{"compound": "BaMg2P2O8", "space_group": "R-3", "system": "As substituting for P, 25% As", "method": "hybrid DFT (HSE06)", "a-axis length [Å]": 4.883, "unit-cell parameter c [Å]": 23.61, "avg. dopant–NN distance (4 neighbors) [Å]": 1.683, "per-atom volume change ΔV/V_0 [%]": 2.139}
{"compound": "rock salt ScSe", "space_group": "Fm-3m, no. 225", "system": "palladium-for-scandium substitution (Pd_Sc), 1 in 16", "method": "DFT (r2SCAN)", "a-axis length [Å]": 5.484, "avg. dopant–NN distance (6 neighbors) [Å]": 2.630, "per-atom volume change ΔV/V_0 [%]": 1.250}
{"compound": "BaCu2Al", "space_group": "R-3m, no. 166", "method": "DFT (r2SCAN)", "a-axis length [Å]": 4.302, "unit-cell parameter c [Å]": 17.20, "density ρ [g/cm³]": 5.267, "mean nearest-neighbour (NN) spacing [Å]": 2.670, "shortest interatomic distance [Å]": 2.502}
{"compound": "MnCo2Ga3", "space_group": "P4/mmm, no. 123", "method": "DFT-PBEsol", "a-axis length [Å]": 2.773, "unit-cell parameter c [Å]": 9.259, "density ρ [g/cm³]": 8.905, "mean nearest-neighbour (NN) spacing [Å]": 2.477, "shortest interatomic distance [Å]": 2.453}
{"compound": "WMoCr", "space_group": "P4/nmm, no. 129", "method": "DFT (r2SCAN)", "a-axis length [Å]": 3.067, "unit-cell parameter c [Å]": 9.179, "density ρ [g/cm³]": 12.76, "mean nearest-neighbour (NN) spacing [Å]": 2.627, "shortest interatomic distance [Å]": 2.591}
{"compound": "Pt3Bi2Se2", "space_group": "I213, no. 199", "system": "palladium-for-platinum substitution (Pd_Pt), 1 in 12", "method": "DFT (r2SCAN)", "a-axis length [Å]": 8.598, "avg. dopant–NN distance (2 neighbors) [Å]": 2.450, "per-atom volume change ΔV/V_0 [%]": -0.324}
{"compound": "BaAg2Zn2", "space_group": "I4/mmm", "method": "DFT (r2SCAN)", "a-axis length [Å]": 4.789, "unit-cell parameter c [Å]": 10.09, "density ρ [g/cm³]": 6.942, "mean nearest-neighbour (NN) spacing [Å]": 2.822, "shortest interatomic distance [Å]": 2.634}
{"compound": "TaCr2", "space_group": "Fd-3m, no. 227", "system": "cobalt-for-tantalum substitution (Co_Ta), 1 in 8", "method": "DFT (r2SCAN)", "a-axis length [Å]": 6.856, "avg. dopant–NN distance (16 neighbors) [Å]": 2.844, "per-atom volume change ΔV/V_0 [%]": -1.625}
{"compound": "PtAg3", "space_group": "P-6m2, no. 187", "system": "nickel-for-platinum substitution (Ni_Pt), 1 in 9", "method": "DFT (r2SCAN)", "a-axis length [Å]": 2.824, "unit-cell parameter c [Å]": 9.528, "avg. dopant–NN distance (12 neighbors) [Å]": 2.817, "per-atom volume change ΔV/V_0 [%]": -0.631}
{"compound": "LiAuC2", "space_group": "P-6m2, no. 187", "system": "cadmium-for-gold substitution (Cd_Au), 1 in 12", "method": "DFT (r2SCAN)", "a-axis length [Å]": 3.746, "unit-cell parameter c [Å]": 5.202, "avg. dopant–NN distance (2 neighbors) [Å]": 2.096, "per-atom volume change ΔV/V_0 [%]": -1.577}
{"compound": "ZnSiP2", "space_group": "C2, no. 5", "method": "hybrid DFT (HSE06)", "a-axis length [Å]": 5.264, "unit-cell edge length b [Å]": 5.264, "unit-cell parameter c [Å]": 5.495, "density ρ [g/cm³]": 3.389, "mean nearest-neighbour (NN) spacing [Å]": 2.297, "avg. distance from Si to its 4 NNs [Å]": 2.280, "observed": "ZnSiP2 (I-42d): density = 3.39 g/cm³ (X-ray)"}
{"compound": "NiO", "space_group": "R-3m, no. 166", "system": "tellurium-for-nickel substitution (Te_Ni), 1 in 14", "method": "DFT-PBEsol", "a-axis length [Å]": 3.003, "unit-cell parameter c [Å]": 7.043, "avg. dopant–NN distance (6 neighbors) [Å]": 2.404, "per-atom volume change ΔV/V_0 [%]": 4.872}
{"compound": "KEuSiS4", "space_group": "P21/m, no. 11", "system": "antimony-for-silicon substitution (Sb_Si), 1 in 4", "method": "DFT-PBEsol", "a-axis length [Å]": 6.560, "unit-cell edge length b [Å]": 6.465, "unit-cell parameter c [Å]": 8.665, "avg. dopant–NN distance (4 neighbors) [Å]": 2.331, "per-atom volume change ΔV/V_0 [%]": 4.002}
{"compound": "Au5In5Sn2Bi3", "space_group": "R3m", "system": "Pt substituting for Au (next to 3 Bi, 2 In and 3 Sn), 20% Pt", "method": "DFT (r2SCAN)", "a-axis length [Å]": 4.649, "unit-cell parameter c [Å]": 60.74, "avg. dopant–NN distance (8 neighbors) [Å]": 2.876, "per-atom volume change ΔV/V_0 [%]": -1.963}
{"compound": "Rb2CrCl4", "space_group": "I4/mmm", "method": "DFT (r2SCAN)", "a-axis length [Å]": 5.036, "unit-cell parameter c [Å]": 15.92, "density ρ [g/cm³]": 2.999, "mean nearest-neighbour (NN) spacing [Å]": 2.706, "shortest interatomic distance [Å]": 2.440, "observed": "a = 5.142, c = 15.769 Å (K2NiF4 type, powder, 293 K, neutron diffraction); Rb2CrCl4 (phase not stated): density = 2.91 g/cm³"}
{"compound": "Ba3Mg2As4", "space_group": "C2/m, no. 12", "system": "strontium-for-barium substitution (Sr_Ba) (6-fold site), 1 in 12", "method": "DFT (r2SCAN)", "a-axis length [Å]": 17.11, "unit-cell edge length b [Å]": 4.590, "unit-cell parameter c [Å]": 7.283, "avg. dopant–NN distance (6 neighbors) [Å]": 3.283, "per-atom volume change ΔV/V_0 [%]": -0.960}
{"compound": "Cd12Zn4S4AsSe11", "space_group": "P3m1, no. 156", "method": "DFT (r2SCAN)", "a-axis length [Å]": 8.339, "unit-cell parameter c [Å]": 14.00}
{"compound": "In2Al3P4Sb", "space_group": "Cm, no. 8", "method": "hybrid DFT (HSE06)", "a-axis length [Å]": 13.43, "unit-cell edge length b [Å]": 4.089, "unit-cell parameter c [Å]": 9.978, "density ρ [g/cm³]": 3.857, "mean nearest-neighbour (NN) spacing [Å]": 2.431, "angle between the a and c axes of the conventional cell [°]": 119.1}
{"compound": "Sb2AsS2", "space_group": "C2/m, no. 12", "method": "HSE06+D3", "a-axis length [Å]": 10.79, "unit-cell edge length b [Å]": 3.932, "unit-cell parameter c [Å]": 12.46, "density ρ [g/cm³]": 5.283, "mean nearest-neighbour (NN) spacing [Å]": 2.451, "angle between the a and c axes of the conventional cell [°]": 114.6, "observed": "density = 5.21 g/cm³ (pääkkönenite, X-ray density)"}
{"compound": "Ba3Au3Ag2", "space_group": "Cmcm, no. 63", "method": "DFT (r2SCAN)", "a-axis length [Å]": 4.794, "unit-cell edge length b [Å]": 11.92, "unit-cell parameter c [Å]": 16.86, "density ρ [g/cm³]": 8.402, "mean nearest-neighbour (NN) spacing [Å]": 3.037, "shortest interatomic distance [Å]": 2.810}
{"compound": "AgPb2ClBr4", "space_group": "C2/m, no. 12", "method": "DFT-PBEsol", "a-axis length [Å]": 12.93, "unit-cell edge length b [Å]": 4.172, "unit-cell parameter c [Å]": 8.696, "density ρ [g/cm³]": 6.755, "mean nearest-neighbour (NN) spacing [Å]": 2.877, "angle between the a and c axes of the conventional cell [°]": 113.2}
{"compound": "SrMg4AgZn2", "space_group": "R-3m, no. 166", "system": "cadmium-for-silver substitution (Cd_Ag), 14.3% Cd", "method": "DFT (r2SCAN)", "a-axis length [Å]": 4.654, "unit-cell parameter c [Å]": 29.60, "avg. dopant–NN distance (8 neighbors) [Å]": 2.887, "per-atom volume change ΔV/V_0 [%]": 0.719}
{"compound": "Zn3Al2Zr3N8", "space_group": "Cm", "system": "C substituting for N (site 5 of 6), 1 in 16", "method": "DFT (r2SCAN)", "a-axis length [Å]": 11.46, "unit-cell edge length b [Å]": 6.859, "unit-cell parameter c [Å]": 5.266, "avg. dopant–NN distance (4 neighbors) [Å]": 2.008, "per-atom volume change ΔV/V_0 [%]": 0.628}
{"compound": "Hg8SeTe7", "space_group": "Pmm2, no. 25", "system": "aluminum-for-mercury substitution (Al_Hg) (site 1 of 6), 6.25% Al", "method": "DFT (r2SCAN)", "a-axis length [Å]": 4.625, "unit-cell edge length b [Å]": 9.272, "unit-cell parameter c [Å]": 12.98, "avg. dopant–NN distance (4 neighbors) [Å]": 2.672, "per-atom volume change ΔV/V_0 [%]": -0.074}
{"compound": "kesterite-type Cu2ZnGeS4", "method": "hybrid DFT (HSE06)", "a-axis length [Å]": 5.356, "unit-cell parameter c [Å]": 10.56, "observed": "a = 5.343, c = 10.511 Å (295 K, neutron powder Rietveld refinement)"}
{"compound": "La2BiS", "space_group": "R-3m, no. 166", "method": "DFT (r2SCAN)", "a-axis length [Å]": 4.440, "unit-cell parameter c [Å]": 21.75}
{"compound": "chalcopyrite ZnSnP2", "system": "tantalum-for-tin substitution (Ta_Sn), 1 in 8", "method": "DFT (r2SCAN)", "a-axis length [Å]": 5.635, "unit-cell parameter c [Å]": 11.32, "avg. dopant–NN distance (4 neighbors) [Å]": 2.418, "per-atom volume change ΔV/V_0 [%]": -0.503}
{"compound": "Fe2Co5Si", "space_group": "Pbam, no. 55", "method": "DFT (r2SCAN)", "a-axis length [Å]": 4.818, "unit-cell edge length b [Å]": 9.434, "unit-cell parameter c [Å]": 3.867, "density ρ [g/cm³]": 8.208, "mean nearest-neighbour (NN) spacing [Å]": 2.387, "shortest interatomic distance [Å]": 2.365}
{"compound": "chalcopyrite ZnGeP2", "space_group": "I-42d", "system": "Pt substituting for Ge, 1 in 8", "method": "DFT (r2SCAN)", "a-axis length [Å]": 5.465, "unit-cell parameter c [Å]": 10.62, "avg. dopant–NN distance (4 neighbors) [Å]": 2.297, "per-atom volume change ΔV/V_0 [%]": -0.408}
{"compound": "Ca2Zn4Ga3Al", "space_group": "C222", "method": "DFT (r2SCAN)", "a-axis length [Å]": 5.842, "unit-cell edge length b [Å]": 5.856, "unit-cell parameter c [Å]": 10.97}
{"compound": "InAu7Ge2", "space_group": "I4/mmm, no. 139", "method": "DFT-PBEsol", "a-axis length [Å]": 4.337, "unit-cell parameter c [Å]": 19.72, "density ρ [g/cm³]": 14.67, "mean nearest-neighbour (NN) spacing [Å]": 2.691, "shortest interatomic distance [Å]": 2.631}
{"compound": "NbW3Se5Te3", "space_group": "P3m1, no. 156", "method": "r2SCAN+rVV10", "a-axis length [Å]": 3.394, "unit-cell parameter c [Å]": 27.37}